Calculated properties

1. indium monosulfide (InS) [P6_3/mmc], 2D sheet, 1 layer: HSE06@PBE calculated minimum vertical band gap 2.795 eV; vs measured: bulk InS (Pnnm): smallest direct gap 2.44 eV (single crystal, 300 K, optical measurements)
2. molybdenum ditelluride (MoTe2), 2D sheet: GGA-PBEsol work function Φ 4.5 eV
3. ordered Si0.5Ge2.5N4 [Pm], neutral Ge vacancy defect (Vac_Ge) (site 2 of 5), 28-atom cell: r²SCAN total magnetization of the cell 4 Bohr magnetons, largest atomic spin magnetic moment 0.786 Bohr magnetons
4. W2MoCrN4 [Cm], (010) slab, 4.2 Å film: GGA-PBEsol total magnetic moment per atom 0.1 Bohr magnetons per atom
5. Al2BAs3 [P3m1], (11-20) slab, 3.8 Å film: PW91 E_vac − E_CBM 3.7 eV
6. In2Al2S3Se [Pm]: GGA-PBEsol hole effective mass (harmonic mean over directions) 0.511 m_0, arithmetic mean of the Voigt and Reuss shear moduli 21.68 GPa, Hill Young's modulus E_H 53.05 GPa, maximum zone-centre vibrational frequency of the computational cell 421.2 cm^-1, VRH Poisson's ratio 0.223, v_L (polycrystal) 3.764 km/s
7. PdTa2N3Br3 [Cm]: PBE+D3(BJ) lattice parameter a 12.25 Å, b-axis length 3.220 Å, lattice constant c 8.904 Å
8. vanadium diselenide (VSe2) [P-3m1], 2D sheet, 2 layers: GGA-PBEsol (remark: doubtful) total magnetic moment per atom 0.0 Bohr magnetons per atom
9. Si6CGe5 [Pmm2], neutral C on the Si site (C_Si) (site 4 of 4), 48-atom cell, from the pure elements: DFT-LDA (remark: doubtful: it includes the strain energy of another functional's geometry) energy of formation 2.5 eV
10. L10 PtMn, (101) slab, 8.9 Å film: GGA-PBEsol (remark: not the ground state) surface energy σ 1.7 J/m^2
11. SnGe4SeTe4 [R3m], (11-20) slab, 8.4 Å film: HSE03 calculated minimum vertical band gap 1.188 eV
12. potassium hexachlorotellurate (K2TeCl6) [Fm-3m]: GGA-PBE mean atomic volume 31 A^3/atom; vs measured: volume 28.96 Å³/atom (diffraction)
13. rock-salt rubidium fluoride [Fm-3m], (001) slab, 5.7 Å film: PBE+D3(BJ) calculated minimum vertical band gap 4.736 eV; vs measured: bulk RbF (NaCl structure, Fm-3m): band gap 10.3 eV
14. Co2Cu [P-3m1], (11-20) slab, 4.9 Å film: GGA-PBEsol work function Φ 4.5 eV
15. HfSn2S5Se [P3m1], neutral interstitial Hf (Hf_i), 36-atom cell, from the pure elements: vdW-DF-cx (remark: doubtful: it includes the strain energy of another functional's geometry) energy of formation -2.3 eV
16. ordered Si0.5Ge0.5 [R-3m], (0001) slab, 12.9 Å film, hydrogen-capped: PBE0@PBE E_vac − E_CBM 3.0 eV
17. Hf2SSe2Te [Pm], 2D sheet, 3 layers: PBE+D3(BJ) mean NN distance 2.636 Å, thickness excluding van der Waals radii 16.12 Å, average interlayer spacing 6.314 Å
18. TaNbN [P3m1], neutral N vacancy, 27-atom cell: GGA-PBEsol DOS near E_F (about ±0.4 eV) 0.484 states/eV per atom
19. zinc silicon nitride (ZnSiN2) [R-3m]: SevenNet-0+D3(BJ) (machine-learned potential) mean atomic volume 9 A^3/atom
20. In2Ga4P3Sb3 [Pmm2], neutral Ga on the Sb site (Ga_Sb) (site 2 of 2), 24-atom cell, from the pure elements: PET-MAD-S 1.6 (machine-learned potential) energy of formation 0.9 eV
21. CuAgCd [Cmcm]: GGA-PBE average distance between Ag and its 6 nearest neighbours 2.696 Å
22. InAl2P2As [Imm2], (100) surface, 8.0 Å film: HSE calculated bandgap energy 2.0 eV
23. Sn4S3Se2Te3 [Pm], Br substituting for Se (site 1 of 2), 1 in 4: PBE+D3(BJ) DOS near E_F (about ±0.4 eV) 0.282 states/eV per atom
24. Sc3GaAlN5 [I4mm]: r²SCAN lattice parameter a 3.111 Å, lattice constant c 21.84 Å, crystallographic density D_x 4.740 g/cm3, mean NN distance 2.127 Å, average distance between Al and its 6 nearest neighbours 2.159 Å